[r2SCAN+U+rVV10] FeCrCl4 (P21212, No. 18): current spin polarization P (maximized over direction) = 0.0 %, max. AM spin splitting = 0.00 eV, average altermagnetic spin splitting = 0.000 eV, energy by which the lowest altermagnetic ordering is favored over its best non-AM competitor = -7.9 meV per magnetic atom
[PBE] Ag3AsS3 (R3c): calculated bandgap energy = 1.16 eV [experiment: band gap = 1.85 eV (proustite, powder, diffuse reflectance spectroscopy)]
[PBE] Cs6Na2Sn (Fm-3m): enthalpy of formation = 0.03 eV per atom
[r2SCAN] Na2Li3(N3)5 (C2/m, No. 12): atomic volume = 11.9 Å^3/atom